compound  space group  case  method  remark  result  experimental value
ordered Mg0.25Cd0.75Te0.25Se0.75  Cm  -  PET-OMAD-S (machine-learned potential)  -  bulk modulus 46 GPa  -
CaCdGe2As4  P1  -  HSE06  -  calculated E_gap 0.72 eV  -
C22H12S4  P-1  -  SG4  -  calculated E_gap 1.52 eV  -
Hf3Zr3PdSb2  P-62m  (0001) plane strained biaxially by +4.5%, remaining dimensions unchanged  r2SCAN  -  density of states within about 0.2 eV of the Fermi energy 0.529 states/eV per atom; total energy per atom referenced to zero strain 75.95 meV per atom; mean in-plane normal stress in the tension-positive convention 11.39 GPa  -
β-cesium lead triiodide  -  -  HSE06  -  calculated E_gap 2.11 eV  -
ordered Sc0.125Al0.75Ga0.125N  P3m1  ε_[0001] = +3.6%, uniaxial  rSCAN  -  photon energy at which the absorption coefficient reaches 10 μm⁻¹ 4.181 eV; optical reflectivity at a wavelength of 589 nm 14.74 %; RI at 589 nm 2.246; k (589 nm) 0.000; RI at 193 nm 2.703; k (193 nm) 0.738  -
As2SSe2  R-3m  ε_[11-20] = +1.2%, uniaxial  rev-vdW-DF2  doubtful: the gap is so narrow that the bands may be inverted  electron effective mass 0.11 m_0  -
Mo2W2PdPt7  Pmm2  (001) in-plane biaxial strain of +1.5%  PET-OMat-S (machine-learned potential)  -  average volume per atom 15.7 Å³/atom  -
WMo2O8  P-3m1  -  rev-vdW-DF2  -  average volume per atom 15.6 Å³/atom  -
AlB2NSb2  P3m1  -  LDA+SOC  -  density of states within about 0.2 eV of the Fermi energy 0.082 states/eV per atom  -
NbCo2Sb  Fm-3m  -  r2SCAN  -  average volume per atom 14.7 Å³/atom  -
ordered CaIn0.5Ga0.5N  P4mm  -  SevenNet-0 (machine-learned potential)  -  average volume per atom 17.5 Å³/atom  -
TiW3C2N2  P3m1  -  AM05  doubtful: it includes the strain energy of another functional's geometry  E_f -0.52 eV/atom  -
TlBiF6  R-3  -  HSEsol  -  calculated E_gap 2.78 eV  -
In3AsSb2  P-3m1  +1.6% axial strain along [0001] at fixed cross-section  PBEsol  -  density of states within about 0.4 eV of the Fermi energy 0.533 states/eV per atom  -
ordered Zr0.75Ti0.25Bi  P3m1  -  HSE06  without LO-TO splitting  ω_max(Γ) 219 cm^-1  -
CrPTe3  C2/m  -  rev-vdW-DF2  -  calculated E_gap 0.00 eV  -
ordered TiGa0.5Al1.5  R-3m  using the Hf2GaAl3 cell parameters  r2SCAN  -  G_VRH 80.78 GPa; polycrystalline Young's modulus (Hill) 184.9 GPa; c11 195.5 GPa; c12 30.74 GPa; c13 33.98 GPa; c33 190.8 GPa  -
chlorosilane  Cmc21  -  HSE06+D3  -  calculated minimum direct band gap 6.949 eV  -
CaHfPb2O6  F-43m  -  HSE06  -  calculated minimum direct band gap 4.276 eV; median photon energy of the optical transitions 8.298 eV  -
Hf2MgC  Cmcm  using the Hf2ZnC cell parameters  r2SCAN  -  mean nearest-neighbour distance 2.324 Å; average distance from the Mg site to its 2 nearest neighbors 2.656 Å  -
Pb3MgS4  P4/mmm  -  PET-MAD-S 1.6 (machine-learned potential)  -  average volume per atom 25.0 Å³/atom  -
FeZn13  C2/m  +1.2% biaxial strain in the (001) plane  r2SCAN  -  average volume per atom 14.1 Å³/atom  unstrained FeZn13 (C2/m): volume 14.66 Å³/atom (293 K, diffraction)
Ca3FeN3  Cmcm  -  HSE06  -  net magnetization 0.43 Bohr magnetons per atom  -